Simulation summary

Task: estimate the r2SCAN+D4 result for Cs2KOI in P4/mmm.
Answer: volume per atom 36.9 Å³ per atom

Q: What does AM05 give for ScRhAu2 in P4/mmm (-3% strain applied along the [110] axis)?
A: The volume per atom is 16.0 Å³ per atom.

Task: estimate the PET-OMat-S+D3(BJ) (machine-learned potential) result for BaIn2TeSe3 in C2.
Answer: volume per atom 32.4 Å³ per atom

Task: estimate the r2SCAN meta-GGA result for Rb2PtSe2 in Immm.
Answer: volume per atom 29.5 Å³ per atom

Task: estimate the DFT (PBEsol) result for AgBO2 in Cc.
Answer: volume per atom 14.3 Å³ per atom

Task: estimate the CAM-B3LYP result for NaLi2Sb in Amm2.
Answer: volume per atom 29.7 Å³ per atom

Task: estimate the r2SCAN+D3(BJ) result for iodine(I) bromide in P2_1/c (at a pressure of 3 GPa).
Answer: volume per atom 31.8 Å³ per atom

Q: What does MACE-MPA-0 (machine-learned potential) give for Fe7Ga in I4/mmm (+1.5% (110) biaxial strain)?
A: The volume per atom is 12.2 Å³ per atom.

Q: What does MACE-MPA-0 (machine-learned potential) give for BaSi2 in P4332?
A: The volume per atom is 25.3 Å³ per atom.
In experiments on BaSi2 (P-3m1), the volume is 25.20 Å³/atom (diffraction).

Q: What does N12 give for Zr3CuAu5Al3 in Imm2?
A: The volume per atom is 17.3 Å³ per atom.

Q: What does BLYP give for AgIn2Ga3S4Se4 in P2?
A: The volume per atom is 28.1 Å³ per atom.

Q: What does PET-MAD-S 1.6 (machine-learned potential) give for ordered Mg0.25Cd0.75Se0.25Te0.75 in P3m1?
A: The volume per atom is 33.2 Å³ per atom.